Simulation summary

compound, space group, system, theory, average volume per atom [Å3/atom], experiment
Pt2S2SeSn, "C2/m, monoclinic", -, DFT (PBEsol), 20.0, -
C6H12O6Re2S2, "P-1, triclinic", at p = 2 GPa, r²SCAN+rVV10, 9.9, "C6H12O6Re2S2 (P-1) at ambient pressure: volume = 11.32 Å³/atom (173 K, diffraction)"
AgAl4Co3, "P4/mmm, tetragonal", at p = 1.5 GPa, DFT (PBEsol), 12.3, -
AgAs2La2O, "C2/m, monoclinic", -, DFT (PBEsol), 21.6, -
Al2Ga2PSb3, "P1, triclinic", -, HSE06 hybrid DFT, 26.6, -
CGe3Si2, "P3m1, trigonal", under biaxial strain of +2% in the (10-10) plane, GFN1-xTB (tight binding), 20.2, -
C2CuN2Se2, C2/m, -, HSE06+D3(BJ), 17.6, -
Mg3S2Sn3Te4, "P4mm, tetragonal", -, DFT-LDA, 26.1, -